Task: estimate the SevenNet-l3i5 (machine-learned potential) result for tetragonal caesium silver antimony iodide (Cs₂AgSbI₆) in P4/mmm (+2.4% biaxial strain in the (100) plane).
Answer: energy relative to the unstrained cell 5.171 meV/atom and mean in-plane stress, positive in tension 0.714 GPa

Task: estimate the PBE+D4 result for AlBSb2 in R3m (remark: doubtful).
Answer: density of states within about 0.2 eV of the Fermi level 0.047 states/eV per atom

Task: estimate the PET-OMAD-S (machine-learned potential) result for hexagonal Ge₃Si in P6̄m2 (+3% uniaxial strain along [0001], other dimensions held).
Answer: energy relative to the unstrained cell 8.568 meV/atom and uniaxial stress, positive in tension 4.052 GPa

Q: What does PBEsol give for rhombohedral intermetallic NaLi₆Sc in R3̄m?
A: The energy of formation is 0.15 eV/atom.

Task: estimate the r2SCAN result for trigonal cesium gold selenide CsAu₃Se₂ in P3̄m1 (-1.5% biaxial strain in the (10-10) plane).
Answer: lowest optical phonon at the zone centre (negative if imaginary) 35.98 cm⁻¹

Task: estimate the PBE result for InN in F-43m.
Answer: energy of formation 0.09 eV/atom
Measurements on InN (P63mc) find a formation enthalpy of -4.8 kcal/mol (298 K).

Task: estimate the LDA result for orthorhombic nickel monosilicide (NiSi) in Pmmn (-1.5% uniaxial strain along [100]) (remark: without LO-TO splitting).
Answer: top optical phonon 428 cm-1
Experiment gives NiSi (Pnma) a highest zone-centre phonon of 398 cm⁻¹ (film, Raman scattering at room temperature).

Task: estimate the MACE-MPA-0 (machine-learned potential) result for orthorhombic ferrous selenate (FeSeO₄) in Cmcm (remark: not the ground state; doubtful: it relaxed to a cell whose proportions differ from the given one's by over 8%).
Answer: lowest optical phonon at the zone centre (negative if imaginary) -77.74 cm⁻¹

Task: estimate the PET-OMat-S (machine-learned potential) result for chalcopyrite copper indium selenide in I4̄2d.
Answer: volume 25.4 Å³/atom
Experimentally, it has a volume of 24.24 Å³/atom (diffraction).

Task: estimate the PBE result for tetragonal intermetallic Sn₂Al in I4/mmm (-4.5% uniaxial strain along [110], other dimensions held).
Answer: density of states within about 0.2 eV of the Fermi level 0.526 states/eV per atom and uniaxial stress, positive in tension -3.021 GPa

Task: estimate the PBEsol result for orthorhombic AsIn₄Sb₃ in Cmmm.
Answer: energy of formation 0.08 eV/atom

Q: What does rigid-ion Morse (force field) give for cubic BaO₆SrTiZr in F4̄3m (-1.6% biaxial strain in the (001) plane)?
A: The volume is 13.2 Å³/atom.

Task: estimate the PET-OMat-S (machine-learned potential) result for rhombohedral As₂PbSi in R3m (remark: doubtful: it includes the strain energy of another functional's geometry).
Answer: energy of formation 0.09 eV/atom

Q: What does PET-MAD-S 1.6 (machine-learned potential) give for monoclinic Ge₃Si₄Sn in Cm (+0.8% uniaxial strain along [010])?
A: The volume is 22.9 Å³/atom.

Task: estimate the SevenNet-0 (machine-learned potential) result for ZnHgS2 in P-4m2.
Answer: energy of formation -0.45 eV/atom

Task: estimate the PET-OMat-S (machine-learned potential) result for InGaAlN3 in P3m1.
Answer: lowest optical phonon at the zone centre (negative if imaginary) 58.40 cm⁻¹

Q: What does PBEsol give for AlB2-type yttrium diboride (-1% uniaxial strain along [11-20])?
A: The lowest optical phonon at the zone centre (negative if imaginary) is 356.0 cm⁻¹.

Task: estimate the PBE+U result for monoclinic Li₄Mn₅O₁₆Sb₃ in Cm.
Answer: lattice constant a 10.76 Å, lattice constant b 6.121 Å, lattice constant c 9.983 Å and β of the conventional cell 90.10 °

Q: What does PBEsol give for Si2CGe in P-4m2 (+1% uniaxial strain along [110])?
A: The calculated band gap is 0.00 eV.

Task: estimate the vdW-DF result for orthorhombic GeSi in Pmm2 (+1.6% biaxial strain in the (001) plane).
Answer: volume 23.8 Å³/atom

Task: estimate the PW91 result for monoclinic K₂Rb₂S₃Se₃ in Cm.
Answer: volume 32.1 Å³/atom

Q: What does PBEsol give for orthorhombic Br₂HMgNa in Pmmm (at 1 GPa)?
A: The longest distance from H to its first shell of neighbours is 1.838 Å and the change in volume is -2.911 %.

Task: estimate the PET-MAD-S 1.6 (machine-learned potential) result for trigonal intermetallic AuPdSn₂ in P3̄m1.
Answer: volume 21.4 Å³/atom

Q: What does PBE give for trigonal GePb₂Sn in P3m1?
A: The volume is 36.6 Å³/atom.